monoclinic ordered Hf0.5Ti0.5C (C2/m), biaxial ε∥ = +2.4%, (100) plane by r2SCAN meta-GGA (remark: doubtful) → E(ε) − E(0) 21.30 meV atom⁻¹
BN (F-43m) by DFT-LDA → relative total energy (P63/mmc phase taken as zero) -63.11 meV atom⁻¹
elpasolite (dipotassium sodium aluminum hexafluoride), biaxial ε∥ = -1.5%, (111) plane by DFT (PBEsol) → lowest Γ-point phonon frequency excluding acoustic modes (imaginary reported as negative) 34.75 cm-1, one-third of the trace of the high-frequency dielectric tensor 2.036, mean long-wavelength refractive index 1.427, ne − no 0.000 [experiment: unstrained K2NaAlF6 (Fm-3m): refractive index 1.376 (at 589 nm)]
cubic Rh-Al compound RhAl3 (Pm-3m), uniaxial [111] strain of -2% by DFT (PBEsol) → lowest Γ-point phonon frequency excluding acoustic modes (imaginary reported as negative) 131.6 cm-1
SrPbGe2O6 (P4/mmm) by LAK (remark: doubtful: it includes the strain energy of another functional's geometry) → formation energy -2.02 eV/atom
rhombohedral ordered In0.5Ga0.5As0.5Sb0.5 (R3m), at the lattice parameters of InGaPSb by DFT (PBEsol) (remark: without LO-TO splitting) → highest-frequency Γ mode without LO–TO splitting 257 cm-1
Au2O3 (Fdd2) by DFT (PBEsol) → hole conductivity effective mass (directional harmonic mean) 2.055 m₀
tetragonal La-In-Sn compound LaIn2Sn (P4/mmm), biaxial ε∥ = +1%, (110) plane by DFT (PBE) → (110) out-of-plane strain -0.715 %
SrPbCl4 (R-3m), +3% uniaxial strain along [11-20] by DFT (PBE) → volume per atom 29.5 Å³/atom
2H-carborundum, wurtzite starting geometry by PBE0 → calculated band gap 3.91 eV [experiment: band gap 3.3 eV (2H, 298 K, indirect, approximate)]
CdNi2Nb2O9 (Cmc21) by PBE+U → highest spin moment of any atom 1.530 μ_B
CaCdF4 (P4/mmm), -1.6% biaxial strain in the (100) plane by revPBE → effective mass of electrons 0.53 m₀
rhombohedral ordered Cd0.2Mg0.8S0.6Se0.4 (R3m) by PET-MAD-S 1.6 (machine-learned potential) (remark: without LO-TO splitting) → highest-frequency Γ mode without LO–TO splitting 388 cm-1
face-centered cubic palladium, biaxial ε∥ = -2%, (110) plane by r2SCAN meta-GGA → density of electronic states g(E) within roughly 0.2 eV on either side of the Fermi level 1.968 states/eV per atom, ⟨vF⟩ 3.058 10⁵ m/s, E(ε) − E(0) 7.482 meV atom⁻¹, direction-averaged in-plane stress σip (positive for tension) -4.059 GPa
K2Fe2Ge2O7 (Cm) by PBE+U → lattice parameter a 5.359 Å, b-axis lattice constant 9.225 Å, c lattice constant 6.922 Å, conventional unit-cell parameter β 91.00 °
tetragonal MgTa11Si8 (magnesium tantalum silicide) (P4/m) by DFT (PBE) → ρ_calc 11.70 g/cm³, nearest-neighbor distance averaged over all atoms 2.542 Å, lattice parameter a 6.730 Å, c lattice constant 7.020 Å, average distance from the Ta site to the atoms in its nearest-neighbour shell 2.698 Å
orthorhombic ZrVTa2Si2 (zirconium vanadium tantalum silicide) (Amm2), external pressure of 6 GPa by PET-OMat-S (machine-learned potential) → volume per atom 15.9 Å³/atom
monoclinic GeZrO4 (P2_1/m) by DFT (PBEsol) (remark: doubtful) → hole conductivity effective mass (directional harmonic mean) 2.843 m₀
CdGa2S4 (Fd-3m), +2.4% uniaxial strain along [001], other dimensions held by r2SCAN meta-GGA → E(ε) − E(0) 3.062 meV atom⁻¹, tension-positive uniaxial stress 2.171 GPa
cubic lead zirconium oxide (Pm-3m), external pressure of 5 GPa by DFT (PBE) → polycrystalline shear modulus in the Voigt-Reuss-Hill approximation 85.04 GPa, VRH Young's modulus 219.9 GPa, elastic tensor component C11 333.1 GPa, elastic tensor component C12 99.39 GPa, elastic tensor component C44 68.61 GPa [experiment: PbZrO3 (cubic perovskite, Pm-3m) at ambient pressure: C11 212 GPa (single crystal, paraelectric phase, 151 K above Tc, slightly clamped, Brillouin light scattering), C44 62.6 GPa (single crystal, paraelectric phase, close to the antiferroelectric transition temperature, Brillouin light scattering)]
La2Cl3I3 (Amm2), +1.5% uniaxial strain along [100] by PBE+D3(BJ) → longest I–neighbour distance in the first coordination sphere 3.903 Å, average Poisson strain -0.335 %
α-gallium orthophosphate by DFT (PBE) (remark: without LO-TO splitting) → highest-frequency Γ mode without LO–TO splitting 1133 cm-1
trigonal Ag-Pd-Au-In compound AgPd2AuIn2 (P3m1) by DFT (PBE) → calculated band gap 0.00 eV
cubic cadmium(II) sulfide (F-43m), at the lattice parameters of CdSe by DFT (PBEsol) → polycrystalline shear modulus in the Voigt-Reuss-Hill approximation 19.92 GPa, VRH Young's modulus 49.55 GPa, elastic tensor component C11 49.38 GPa, elastic tensor component C12 23.58 GPa, elastic tensor component C44 26.67 GPa [experiment: unstrained CdS (P63mc): shear modulus 15 GPa, Young's modulus 45 GPa]